WC predicts that Al3Hf2Sc2 in P6/mmm (remark: doubtful: it includes the strain energy of another functional's geometry) has a formation energy from the elements of -0.36 eV/atom.

Stillinger-Weber (force field) predicts that HgZnS2 in P3m1 (on the lattice of HgZnSe2) has a minimum optical phonon frequency ω_min at the Γ point (imaginary modes negative) of 77.94 cm-1.

PET-OMat-S (machine-learned potential) gives V3Ti3C2N4 in C2/m (-1.2% biaxial strain in the (001) plane) a V/N of 9.2 Å³/atom.

PBE predicts that a 2D sheet of VSn2Se6 (+0.75% biaxial strain in its plane) has a total magnetic moment per atom of 0.10 μ_B/atom.

r2SCAN gives MoW2 in Fmmm a cell length a of 3.166 angstrom, a lattice constant b of 4.475 angstrom, a c-axis lattice parameter of 13.45 angstrom, a ρ_calc of 16.16 g/cm3, an average nearest-neighbour interatomic distance of 2.741 angstrom and a shortest bond length from W to its first coordination sphere of 2.741 angstrom.

LDA gives Al11NiTa4 in C222 (-1% biaxial strain in the (001) plane) a cell length a of 5.269 angstrom, a lattice constant b of 8.399 angstrom, a c-axis lattice parameter of 10.69 angstrom, a ρ_calc of 7.576 g/cm3, an average nearest-neighbour interatomic distance of 2.620 angstrom and a shortest bond length from Al to its first coordination sphere of 2.567 angstrom.

PBE predicts that Zr2HfSiO8 in I-4 (at 10 GPa) has a V/N of 10.4 Å³/atom.

MS2 predicts that ordered Si0.5Ge0.5 in Ama2 has a V/N of 21.4 Å³/atom.

r2SCAN gives Ta5VC6 in P-3m1 a near-Fermi-level density of states (DOS, window half-width ≈ 0.4 eV) of 0.342 states/eV per atom.

PBE gives Sn3Cr2Nb8Si3 in Fmm2 a cell length a of 5.123 angstrom, a lattice constant b of 14.68 angstrom and a c-axis lattice parameter of 14.71 angstrom.

PBE+U gives CoCuRb2F6 in C2/m a cell length a of 10.78 angstrom, a lattice constant b of 5.790 angstrom, a c-axis lattice parameter of 5.789 angstrom and a β angle of the conventional unit cell of 122.5 °.

LDA predicts that TiCoNiSi6 in I4mm (+4.5% uniaxial strain along [100]) (remark: doubtful: the k-mesh, or the interpolation on it, may be too coarse) has a near-Fermi-level density of states (DOS, window half-width ≈ 0.2 eV) of 0.367 states/eV per atom.

r2SCAN+D3(BJ) predicts that VMo2WS8 in Imm2 (-2.4% biaxial strain in the (010) plane) has a maximum first-shell bond length around sulfur of 2.385 angstrom and a perpendicular strain ε_⊥ along the (010) normal of 0.866 %.

Experiment gives BP (F-43m) a smallest direct gap of 4.25 eV (film, photo- and electroreflectance). GFN1-xTB (tight binding) predicts that BP in P-6m2 (+2% biaxial strain in the (0001) plane) has a calculated lowest direct bandgap of 0.717 eV.

PBEsol gives a 2D sheet of PdSeO3 (-1.5% biaxial strain in its plane) an average nearest-neighbour interatomic distance of 1.788 angstrom, an out-of-plane distance between the outermost atoms of 4.019 angstrom, a shortest bond length from Pd to its first coordination sphere of 2.005 angstrom and a maximum first-shell bond length around palladium of 2.018 angstrom.

PBEsol gives NbTi3O8 in Immm (on the lattice of Ti3VO8) an average nearest-neighbour interatomic distance of 1.941 angstrom and a mean bond length between the Nb site and its 6 nearest neighbours of 1.967 angstrom.